First-principles data

According to PET-OMat-S (machine-learned potential), tetragonal BiCuOSe (space group P4/nmm) (-2% equibiaxial strain in (110)) has a ΔE vs. the undeformed cell of 5.553 meV/atom and a mean biaxial stress (tension positive) of -2.639 GPa.
At the PBE level, orthorhombic AlAsInP (space group Pmm2) ((001) biaxial strain, ε_∥ = +3%, ε_⊥ = 0) shows a ΔE vs. the undeformed cell of 18.22 meV/atom and a mean biaxial stress (tension positive) of 3.825 GPa.
According to r²SCAN, LiNbO3-type manganese(II) titanate (-1.5% equibiaxial strain in (0001)) has a largest single-site spin moment (m_max) of 4.399 μB, a ΔE vs. the undeformed cell of 5.592 meV/atom and a mean biaxial stress (tension positive) of -5.502 GPa. In the lab, unstrained MnTiO3 (R3c) shows an ordered moment of 3.9 μB (for Mn, 2 K, neutron diffraction).
At the r²SCAN level, Fe2TiO4 (space group Fd-3m) (remark: doubtful: it includes the strain energy of another functional's geometry) shows a formation energy per atom of -2.19 eV atom⁻¹. In the lab, it shows a formation enthalpy of -1497.5 kJ/mol (ulvöspinel, 298 K).
At the PBEsol level, monoclinic AlGaN6Sc4 (space group C2/m) (+2.4% equibiaxial strain in (001)) shows a conduction-band effective mass of 0.35 m0.
According to r²SCAN, W5Ge3 (space group P63/mcm) (-1% biaxial strain in the (10-10) plane) has a calculated energy gap of 0.00 eV.
At the HSE06 level, CdBrI (space group P-4m2) shows a calculated lowest direct bandgap of 2.925 eV.
At the r²SCAN level, hexagonal GePd4Si (space group P-6m2) shows a density of states N(E) averaged over approximately E_F ± 0.2 eV of 0.436 states/eV per atom.
According to PBEsol, tetragonal scandium orthophosphate (space group I-4) (remark: doubtful) has a conduction-band effective mass of 5.51 m0.
At the PBE level, a sheet of Bi2PbSe4 shows a valence band maximum below the vacuum level of 5.97 eV.
At the LAK level, orthorhombic trimanganese tetraoxide (space group Fdd2) shows a largest single-site spin moment (m_max) of 4.346 μB. As measured, Mn3O4 (hausmannite, I41/amd) has an ordered moment of 3.78 μB (for Mn, 29 K, tetrahedral A site).
According to Vashishta (force field), cubic indium(III) phosphide (space group F-43m) ((001) biaxial strain, ε_∥ = +2%, ε_⊥ = 0) (remark: without LO-TO splitting) has a highest phonon wavenumber at q = 0 (without LO–TO splitting) of 290 cm-1. Measurements on unstrained InP (zinc blende (B3), F-43m) find a highest zone-centre phonon of 306.9 cm⁻¹ (confocal micro-Raman).
At the PBE+D3(BJ) level, trigonal Bi2SbTe3 (space group P3m1) (uniaxially strained by -1.2% along [1-100]) shows an average lateral strain of 0.394 %.
At the PBEsol level, Ir (space group Im-3m) shows a crystal density of 21.94 g/cm^3, a ⟨d_NN⟩ of 2.664 Å, a unit cell dimension a of 3.076 Å and a smallest separation between any iridium atom and another atom of 2.664 Å. In the lab, Ir (phase not stated) shows a density of 22580 kg/m³ (100 K).
At the HSE06 level, a sheet of Hf2S3Se5Zr2 shows a valence band maximum below the vacuum level of 6.21 eV.
At the r²SCAN level, tetragonal F6MnNa2Zn (space group P4/mmm) shows a calculated k-mesh bandgap (can be wider than the actual bandgap, values under 0.1 eV given as 0) of 1.71 eV.
According to PBEsol, MgZnSe2 (space group P3m1) (+1.6% biaxial strain in the (0001) plane) has a ΔE vs. the undeformed cell of 3.174 meV/atom and a mean biaxial stress (tension positive) of 1.473 GPa.
At the PBEsol level, monoclinic Ge3Si3Sn2 (space group Cm) shows a density of states N(E) averaged over approximately E_F ± 0.4 eV of 0.068 states/eV per atom.
At the MACE-MPA-0 (machine-learned potential) level, orthorhombic Fe3Ni2 (space group Fmmm) shows a bulk modulus of 189 GPa. In the lab, Fe0.60Ni0.40 (alloy, Fm-3m) shows a bulk modulus of 129 GPa (paramagnetic-state modulus).
At the PBEsol level, trigonal LuO3Y (space group P3m1) (uniaxially strained by -0.5% along [11-20]) (remark: doubtful) shows a distance from lutetium to the furthest atom in its first coordination sphere of 2.216 Å.
According to PBE, rhombohedral Si7Sn (space group R3) has a crystal density of 3.292 g/cm^3, a ⟨d_NN⟩ of 2.388 Å, a unit cell dimension a of 9.735 Å, a cell length c of 5.814 Å and an average distance from the Sn site to its 4 nearest neighbors of 2.629 Å.
According to PET-OMat-S (machine-learned potential), Ti2NiCu (space group P21/m) has an arithmetic mean of the Voigt and Reuss shear moduli of 60.62 GPa and a polycrystalline Young's modulus (Hill) of 158.4 GPa. Experiment gives Ti2NiCu (amorphous) a Young's modulus of 93 GPa.
At the PET-OMat-S (machine-learned potential) level, orthorhombic CrN4Nb2W (space group Pmm2) shows an average volume per atom of 10.2 Å³ per atom.
According to revPBE, Ni4SiGe (space group P-6m2) has a density of states N(E) averaged over approximately E_F ± 0.2 eV of 0.586 states/eV per atom.